First-principles data

Within r2SCAN meta-GGA, a Br-on-Te substitution (site 2 of 2) in Pd13Te3 (space group Fd-3m) (1 in 6) is found to have a density of states within about 0.4 eV of the Fermi level of 0.591 states/eV per atom.

A neutral missing In atom (8-fold site) in In5GaF8 (space group I-4) (28-atom cell) was studied in r2SCAN meta-GGA, where its mean outward shift of the defect site's first shell of neighbours equals 0.093 Å and its largest shift of a host atom equals 0.572 Å.

Within DFT (PBEsol), a neutral C interstitial in Ti3W5 (space group C2/m) (24-atom cell, Ti-rich) is found to have a defect formation energy of -0.75 eV.

A Pb-on-Pd substitution in antiperovskite copper palladium nitride (1 in 8) was studied in HSE06 hybrid DFT, where its substitution energy equals 2.64 eV.

A (311) slab of L12 VRh3 (6.8 Å film) was studied in HSE06 hybrid DFT, where its calculated band gap equals 0.00 eV.

SnGeTe3 (space group Ima2) was studied in DFT (PBEsol), where its volume equals 31.0 Å³ per atom.

The (110) surface of Ca2CdSb2 (space group Pnma) (7.7 Å film) was studied in HSE06 hybrid DFT, where its calculated band gap equals 0.97 eV.

Within DFT (PBEsol), a N-on-C substitution (5-fold site) in calcium dicarbide-III (1 in 16) is found to have a substitution energy of -1.71 eV.

Pt7Cu (space group Fm-3m) was studied in PBEsol+SOC, where its density of states within about 0.4 eV of the Fermi level equals 1.131 states/eV per atom.

Within MS-PBEl, Fe substituting for Ni in NiCuAl3 (space group P3m1) (25% Fe) is found to have a density of states within about 0.4 eV of the Fermi level of 0.261 states/eV per atom.

Within WC, a Sn-on-Ga substitution (site 5 of 6) in Ga6N4PAs (space group P3m1) (1 in 18) (remark: doubtful: it includes the strain energy of another functional's geometry) is found to have a substitution energy of 1.47 eV.

Within r2SCAN meta-GGA, the (101) surface of NaAlPo2 (space group I4/mcm) (8.0 Å film) is found to have a calculated band gap of 1.83 eV.

An In-on-Sn substitution in Ti3Sn (space group Pm-3m) (1 in 8) was studied in HSE06 hybrid DFT, where its substitution energy equals 0.70 eV.

Within DFT (PBEsol), a neutral Li interstitial in Cs3H2F (space group P-3m1) (24-atom cell, from the pure elements) is found to have a defect formation energy of 0.88 eV.

Within DFT-LDA, neutral interstitial N in In3Ga2N5 (space group R3m) (30-atom cell) (remark: doubtful: the moment doesn't fit the electron count, so bands are partly filled on this k-mesh) is found to have a net spin moment of the cell of 1.125 μB and a largest spin moment on one atom of 0.531 μB.

Within HSE06 hybrid DFT, Ca2LaY (space group P4mm) (remark: doubtful: it includes the strain energy of another functional's geometry) is found to have an energy of formation of 0.05 eV per atom.

Within MACE-MPA-0 (machine-learned potential), Mg2Cd6TeSSe6 (space group P1) is found to have a volume of 29.8 Å³ per atom.

Within rev-vdW-DF2, ZrTiTa2N4 (space group Pmm2) (under -1% of biaxial strain in the (001) plane (on the ordered crystal's own axes)) is found to have a density of states within about 0.4 eV of the Fermi level of 0.357 states/eV per atom.

Within HSE06 hybrid DFT, a neutral Hg vacancy (next to 4 Te) in Cd3Hg3SeTe5 (space group P1) (24-atom cell) is found to have a calculated widest gap near the Fermi level of 0.513 eV and a calculated gap between filled and empty levels of 0.000 eV.

Within PBEsol+U, MnHfAs2O8 (space group I-4m2) (remark: not the ground state) is found to have a largest spin moment on one atom of 4.680 μB.

A vanadium-on-W substitution (site 2 of 2) in TaW3Mo4 (space group Pmmm) (1 in 12) was studied in r2SCAN meta-GGA, where its density of states within about 0.4 eV of the Fermi level equals 0.447 states/eV per atom.

A (11-20) slab of AuAgCuIn (space group P3m1) (6.0 Å film) was studied in r²SCAN+SOC, where its work function equals 4.49 eV.

Within HSE06 hybrid DFT, a (10-10) slab of VMoF6 (space group R-3) (7.4 Å film) is found to have an ionization potential of 7.57 eV.

Measurements on Pb5S2I6 (C2/m) find a = 14.338, b = 4.437, c = 14.552 Å (single crystal, single-crystal X-ray diffraction, on the paper's own axes) and a density of 6.61 g/cm³ (monoclinic). Within r²SCAN+rVV10, Pb5S2I6 (space group C2/m) is found to have a lattice constant a of 14.40 Å, a lattice constant b of 4.450 Å, a lattice constant c of 14.64 Å, a density of 6.652 g/cm³, a mean distance to the nearest neighbour of 3.003 Å and a β of the conventional cell of 98.05 °.

Within r2SCAN meta-GGA, Sc6Co3As2P (space group C2) is found to have a mean distance from As to its 9 nearest neighbours of 2.696 Å and a mean distance from P to its 9 nearest neighbours of 2.647 Å.

In experiments on undoped AgAlS2 (I-42d), the band gap is 3.13 eV (single crystal, room-temperature gap). Within GW (G0W0 from r²SCAN), a Cu-on-Ag substitution in AgAlS2 (silver aluminum disulfide) (space group R-3m) (25% Cu) is found to have a calculated widest gap near the Fermi level of 2.570 eV and a calculated gap between filled and empty levels of 2.570 eV.

Within mBEEF, a Sn-on-Ga substitution in CaGaAlS4 (space group C2/c) (1 in 6) (remark: doubtful: it includes the strain energy of another functional's geometry) is found to have a substitution energy of 1.69 eV.

Within HSE06 hybrid DFT, LaIn2BiSe4 (space group P2/m) is found to have an energy of formation of -0.95 eV per atom.

Within HSE06 hybrid DFT, AlBiS2 (space group C2/m) (remark: doubtful) is found to have a density of states within about 0.4 eV of the Fermi level of 0.119 states/eV per atom.

A Ge-on-In substitution in BaMgPt2In (space group I-4m2) (1 in 5) was studied in HSE06 hybrid DFT, where its substitution energy equals 0.03 eV.

Within HSE06 hybrid DFT, a (001) slab of Mg5MnPt6 (space group Immm) (6.2 Å film) is found to have a work function of 4.16 eV.

In2GaBP4 (space group Pmm2) was studied in HSE06 hybrid DFT, where its energy of formation equals -0.18 eV per atom.